DFT results

Calculations on Nb18N19 (C2) with DFT (r2SCAN) yield a volume of 11.0 Å³ per atom. Calculations on Be3Al4As4Te3 (P63) with hybrid DFT (HSE06) yield a volume of 22.7 Å³ per atom. With DFT (r2SCAN), we obtain for RbAl6Si2F27 (R32) a volume of 11.6 Å³ per atom. Calculations on Au3GeTe4 (I-42m) with r²SCAN+rVV10 yield a volume of 29.7 Å³ per atom. With r²SCAN+rVV10, we obtain for Sc4AsSe3 (I4/mmm) a volume of 20.2 Å³ per atom. Calculations on Mg15ZrTi16O48 (R3) with DFT (r2SCAN) yield a volume of 10.3 Å³ per atom. Calculations on rhombohedral Sb2Se3 (R-3m) with r²SCAN+D4 yield a volume of 27.4 Å³ per atom. As measured, Sb2Se3 (Pnma) has a volume of 26.92 Å³/atom (diffraction). With DFT (r2SCAN), we obtain for Pd3SnGeSb (Pnma) a volume of 18.9 Å³ per atom.